{"compound": "monoclinic InRbO", "space_group": "No. 12", "method": "HSE06", "calculated band gap [eV]": 1.17}
{"compound": "Mn5(SO4)6", "space_group": "P-1", "method": "r2SCAN", "calculated band gap [eV]": 0.80}
{"compound": "rhombohedral Cd2Na3Cl7", "space_group": "No. 166", "method": "HSE06+D3", "calculated band gap [eV]": 4.29}
{"compound": "AgAuF4", "space_group": "P4/mcc", "method": "HSE06", "calculated band gap [eV]": 2.61}
{"compound": "monoclinic GaP2H3", "space_group": "No. 9", "method": "HSE06", "calculated band gap [eV]": 3.17}
{"compound": "CsI", "space_group": "Fm-3m", "experimental value": "CsI (Pm-3m): band gap = 6.2 eV", "method": "r2SCAN+rVV10", "calculated band gap [eV]": 4.45}
{"compound": "NaCo4S4", "space_group": "I4/m", "method": "PBE", "calculated band gap [eV]": 0.00}
{"compound": "cubic FeVLiSi", "space_group": "No. 216", "method": "HSE06", "calculated band gap [eV]": 1.18}
{"compound": "cubic BiPd6Fe", "space_group": "No. 225", "method": "r2SCAN", "calculated band gap [eV]": 0.00}
{"compound": "monoclinic BiBaTeS2", "space_group": "No. 4", "method": "r2SCAN+rVV10", "calculated band gap [eV]": 0.00}
{"compound": "Rb2NiBr6", "space_group": "Fm-3m", "method": "HSE06", "calculated band gap [eV]": 0.86}
{"compound": "rhombohedral Sb2SeCl", "space_group": "No. 166", "method": "HSE06", "calculated band gap [eV]": 0.00}
{"compound": "cubic perovskite PaBaO3", "method": "r2SCAN", "calculated band gap [eV]": 0.29}
{"compound": "alpha-platinum dioxide", "space_group": "No. 164", "experimental value": "PtO2 (P-3m1): band gap = 1.3 eV (film, optical)", "method": "r2SCAN+rVV10", "calculated band gap [eV]": 1.67}
{"compound": "monoclinic C2H4B6O7", "space_group": "No. 5", "method": "PBE", "calculated band gap [eV]": 4.24}
{"compound": "monoclinic IrTeBr", "space_group": "No. 12", "method": "r2SCAN+rVV10", "calculated band gap [eV]": 1.02}